Fe2ZrGa (Fm-3m) by r2SCAN meta-GGA (remark: the magnetic order is undecided) -> maximum local magnetic moment 2.79 Bohr magnetons, spontaneous magnetization 0.92 T, unsigned degree of spin polarisation at E$_F$ 44 %, FM stabilisation energy against the most favourable competing order 1 meV per magnetic atom
Yb$_6$Nb$_{13}$C$_{18}$ (R-3m, no. 166) by r2SCAN meta-GGA -> atomic volume 12 Å³/atom
Cd(NH$_3$)F$_2$ (R3m, no. 160) by r2SCAN meta-GGA -> net magnetization 0.0 Bohr magnetons per atom
RaPdSi (P2$_1$3, no. 198) by DFT (PBEsol) -> rigidity modulus 27 GPa, Young's modulus 72 GPa
Cd2Al6Te11 (C2) by r²SCAN+rVV10 -> ρ 4.84 g/cm3, energy relative to competing phases 12 meV/atom, atomization energy per atom 3.31 eV/atom
Nb$_6$SbTe (Pm-3, no. 200), H interstitial (H$_{i}$) by r2SCAN meta-GGA (remark: in a cell of 8 atoms) -> E$_b$ of one added H atom -0.02 eV, excess volume of the cell with one added H atom over the pristine cell 3.1 Å³
orthorhombic CaZrO$_3$ (Pnma, no. 62) by a hybrid's calculation of manganese's light (HSE06 ΔSCF on r²SCAN+U's structure, scaled to measurement) -> Mn²⁺ emission energy 1.9 eV
CaYO$_2$ (P4/mmm, no. 123) by DFT (PBEsol) -> net magnetization 0.0 Bohr magnetons per atom
Co$_{31}$Pt$_9$Cu$_6$Ge$_2$ (P3m1, no. 156) by r2SCAN meta-GGA (remark: the magnetic order is undecided) -> net magnetization 1.3 Bohr magnetons per atom
MgScReN$_4$ (Cmcm, no. 63) by r2SCAN meta-GGA -> ρ 5.80 g/cm3, atomization energy per atom 5.57 eV/atom
TiFeRuSi (F-43m), (110) surface, no spin by r2SCAN meta-GGA -> surface energy γ 2.8 J/m2
CdPdIn2Te4 (I-42m) by r²SCAN+rVV10 -> formation energy per atom -0.4 eV/atom
K$_2$AgSbO$_4$(210) surface (P4/mmm, no. 123) by r2SCAN meta-GGA -> surface energy γ 0.8 J/m2
Ba3AlHO4 (I4/mcm), atoms: as cut by G₀W₀@r²SCAN -> quasi-particle gap from single-shot GW 5.88 eV
Ga$_4$O$_5$F$_2$ (C2/m, no. 12) by G₀W₀@r²SCAN -> quasi-particle gap from single-shot GW 5.23 eV
BaPdS$_2$ (I4$_1$/amd, no. 141) by G0W0 with spin-orbit coupling -> theoretical E$_{gap}$ 1.8 eV
TlSnF$_3$ (R3c, no. 161) by r2SCAN meta-GGA -> formation energy per atom -2.2 eV/atom
CuCdZnTe3 (Cm), (010) surface by r²SCAN+rVV10 -> surface energy γ 0.5 J/m2
Li$_2$Pt$_3$As(0001) surface (R-3m, no. 166) by r2SCAN meta-GGA -> r2SCAN-calculated energy of nondissociative adsorption of H$_2$S -0.51 eV
Sr$_4$LaAsSe$_4$ (P4$_2$/m, no. 84) by r²SCAN+rVV10 -> theoretical E$_{gap}$ 1.1 eV
Sr3RhSn3 (C2/m) by r2SCAN meta-GGA -> net magnetization 0.0 Bohr magnetons per atom
WAlB MAB phase(150) surface by r2SCAN meta-GGA -> surface energy γ 2.2 J/m2
TcP$_2$O$_6$ (C2/c, no. 15) by r2SCAN meta-GGA -> rigidity modulus 25 GPa, Young's modulus 63 GPa
Zr$_2$Ge$_3$ (Pmmn, no. 59) by r2SCAN meta-GGA -> atomic volume 19 Å³/atom
Li$_2$CaTiO$_4$ (I-42m, no. 121) by r2SCAN meta-GGA -> bulk elastic modulus 86 GPa
Cs$_{30}$CdGe$_{32}$(011) surface (P2, no. 3) by r2SCAN meta-GGA (remark: perhaps lowered by a distortion) -> surface energy γ 0.2 J/m2
YCuAl (P-62m) by r2SCAN meta-GGA -> rigidity modulus 45 GPa, Young's modulus 115 GPa
Cs$_6$InGaNb$_8$W$_8$O$_{48}$ (P1, no. 1) by r²SCAN+U -> theoretical direct band gap 2.98 eV, theoretical electronic band gap E$_g$ with SOC included 2.83 eV
Mg$_3$AsN (Imma, no. 74) by r2SCAN meta-GGA -> net magnetization 0.0 Bohr magnetons per atom
GdFeO3-type BiRhO$_3$ by HSE06 hybrid DFT -> net magnetization 0.0 Bohr magnetons per atom
CoNbO$_4$ (P2/c, no. 13) by r2SCAN meta-GGA -> atomic volume 10 Å³/atom [observed: CoNbO4 (C2/m): volume = 11.76 Å³/atom (diffraction)]
MgCdNiO$_4$ (Imma, no. 74) by r2SCAN meta-GGA -> ρ 5.57 g/cm3, energy relative to competing phases 62 meV/atom, atomization energy per atom 4.25 eV/atom